{"compound": "A15 V3Al", "system": "(001) in-plane biaxial strain of +0.5%", "method": "r²SCAN", "cell volume per atom [A^3/atom]": 13.6}
{"compound": "Hf3Ti3CoSeS", "space_group": "P-6", "method": "r2SCAN+rVV10", "DOS near E_F (about ±0.2 eV) [states/eV per atom]": 0.540}
{"compound": "Fe7Ge (iron germanide)", "space_group": "I4/mmm, tetragonal", "method": "PET-OMat-S (machine-learned potential)", "remark": "without LO-TO splitting", "highest-frequency Γ mode without LO–TO splitting [cm⁻¹]": 300}
{"compound": "TiGeO4", "space_group": "I-4, tetragonal", "system": "using the SiGeO4 cell parameters", "method": "GGA-PBEsol", "remark": "doubtful: the pseudopotential, basis or grid may have caused an error", "median energy of optical transitions [eV]": 7.553}
{"compound": "Hf4VS9Te", "space_group": "P3m1, trigonal", "system": "using the Hf4ZrS9Te cell parameters", "method": "r2SCAN+D3(BJ)", "DOS near E_F (about ±0.4 eV) [states/eV per atom]": 0.256, "spin polarisation near the Fermi level [%]": 64.06, "maximum atom-resolved spin moment [Bohr magnetons]": 1.452}
{"compound": "Pd3Cu2In2 intermetallic", "space_group": "C2/m, monoclinic", "method": "r²SCAN", "cell volume per atom [A^3/atom]": 15.5}
{"compound": "Sc3Au2Al4", "space_group": "C2/m", "system": "on the lattice of Sc3Au2Ga4", "method": "r2SCAN-L", "theoretical band gap [eV]": 0.00}
{"compound": "K2CdSiTe4", "space_group": "Fmm2", "system": "+2.25% biaxial strain in the (010) plane, other dimensions held", "method": "r2SCAN+rVV10", "remark": "doubtful", "average electron effective mass [m₀]": 0.61}
{"compound": "Zr3Pt2NiGe3 (zirconium platinum nickel germanide)", "space_group": "P3m1, trigonal", "system": "+1% biaxial strain parallel to (11-20), zero out-of-plane strain", "method": "GGA-PBEsol", "remark": "doubtful", "average electron effective mass [m₀]": 1.13}
{"compound": "Rb2AsGeH", "space_group": "P21/m", "method": "r²SCAN", "m_h* (harmonic average over directions) [m₀]": 0.461, "shear modulus (VRH average) [GPa]": 9.19, "E_VRH [GPa]": 24.19, "Poisson's ratio (Voigt–Reuss–Hill average)": 0.316, "v_L (polycrystal) [km s⁻¹]": 3.028}
{"compound": "NiCo2Ga3 intermetallic", "space_group": "P4/mmm, tetragonal", "method": "MS1", "DOS near E_F (about ±0.2 eV) [states/eV per atom]": 0.314}
{"compound": "cadmium gallium oxide spinel", "system": "external pressure of 4 GPa", "method": "r²SCAN", "theoretical smallest valence-to-conduction band gap at the same k-point [eV]": 2.530, "experiment": "CdGa2O4 (Fd-3m) at ambient pressure: band gap = 3.5 eV (powder, diffuse reflectance)"}
{"compound": "CuPtCo2O4", "space_group": "P2/c", "system": "at 6 GPa", "method": "PBEsol+DMFT", "theoretical band gap [eV]": 0.00}
{"compound": "Rh4NiAgAl6 intermetallic", "space_group": "C2/m, monoclinic", "method": "GGA-PBEsol", "lowest optical-branch frequency at the BZ center (negative for an imaginary mode) [cm⁻¹]": 66.24}
{"compound": "Pb2LaTaO6 (lead lanthanum tantalum oxide)", "space_group": "R-3, rhombohedral", "method": "HLE17", "remark": "doubtful", "average electron effective mass [m₀]": 7.25}
{"compound": "LiNbRuGe (lithium niobium ruthenium germanide)", "space_group": "F-43m, cubic", "system": "using the LiNbRuSi cell parameters", "method": "GGA-PBEsol", "shear modulus (VRH average) [GPa]": 92.51, "E_VRH [GPa]": 242.3, "second-order elastic constant C11 [GPa]": 284.8, "second-order elastic constant C12 [GPa]": 176.0, "second-order elastic constant C44 [GPa]": 132.1}
{"compound": "CaGe4O4", "space_group": "I41/amd, tetragonal", "method": "MACE-MPA-0 (machine-learned potential)", "cell volume per atom [A^3/atom]": 23.4}
{"compound": "ordered Ga0.5Al0.5N", "space_group": "Cm, monoclinic", "system": "-2.4% biaxial strain parallel to (001), zero out-of-plane strain", "method": "r²SCAN", "average electron effective mass [m₀]": 0.27}
{"compound": "TiRu2MoN4 (titanium ruthenium molybdenum nitride)", "space_group": "P-3m1, trigonal", "method": "mBEEF", "DOS near E_F (about ±0.2 eV) [states/eV per atom]": 0.899}
{"compound": "Ba2GaSe (barium gallium selenide)", "space_group": "Cmcm, orthorhombic", "method": "PET-MAD-S 1.6 (machine-learned potential)", "lowest optical-branch frequency at the BZ center (negative for an imaginary mode) [cm⁻¹]": 35.19}
{"compound": "HgCu4S5 (mercury copper sulfide)", "space_group": "I-4, tetragonal", "method": "SevenNet-0 (machine-learned potential)", "second-order elastic constant C44 [GPa]": 18.91, "Poisson's ratio (Voigt–Reuss–Hill average)": 0.423, "v_L (polycrystal) [km s⁻¹]": 4.183, "polycrystalline shear wave velocity [km s⁻¹]": 1.529, "Debye temperature from elastic wave velocities [K]": 193.1}
{"compound": "BaCrMoO6", "space_group": "Cm", "method": "GGA-PBEsol", "mean bond length between the Ba site and its 6 nearest neighbours [Å]": 2.623}
{"compound": "Ba2SrCl6", "space_group": "P-62m", "system": "on the lattice of Ba2SrBr6", "method": "HSE", "theoretical band gap [eV]": 5.65}
{"compound": "Rb2ZnCdAs2 (rubidium zinc cadmium arsenide)", "space_group": "P-4m2, tetragonal", "method": "SCAN", "E_form [eV per atom]": -0.46}
{"compound": "melanothallite (Cu2OCl2)", "method": "r²SCAN", "E_form [eV per atom]": -0.68, "experiment": "formation enthalpy = -384.6 kJ/mol (298 K)"}
{"compound": "KBiTi2O6 (potassium bismuth titanium oxide)", "space_group": "R3, rhombohedral", "method": "LDA+U", "cell volume per atom [A^3/atom]": 12.0}
{"compound": "CuCdZn2O4 (copper cadmium zinc oxide)", "space_group": "P3m1, trigonal", "method": "r2SCAN+rVV10", "DOS near E_F (about ±0.2 eV) [states/eV per atom]": 0.188, "spin polarisation near the Fermi level [%]": -96.29, "maximum atom-resolved spin moment [Bohr magnetons]": 0.634}
{"compound": "Sr2Pd3ZnGe4 (strontium palladium zinc germanide)", "space_group": "P-4m2, tetragonal", "system": "ε = +1% along [001], all other strain components zero", "method": "WC", "theoretical band gap [eV]": 0.00}
{"compound": "Nb3Ru4In intermetallic", "space_group": "R-3m, rhombohedral", "system": "(0001) in-plane biaxial strain of -1.5%", "method": "MACE-MPA-0 (machine-learned potential)", "cell volume per atom [A^3/atom]": 16.0}
{"compound": "IrCo4Ni3 intermetallic", "space_group": "P3m1, trigonal", "method": "GGA-PBEsol", "total magnetic moment per atom [Bohr magnetons per atom]": 1.07}
{"compound": "K4CuAgSbBi", "space_group": "Cm, monoclinic", "system": "ε = +1.5% along [001], all other strain components zero", "method": "EV93", "average electron effective mass [m₀]": 0.32}
{"compound": "dhcp aluminium", "system": "(0001) in-plane biaxial strain of +0.75%", "method": "r²SCAN", "cell volume per atom [A^3/atom]": 16.1, "experiment": "unstrained Al (Fm-3m): volume = 16.41 Å³/atom (diffraction)"}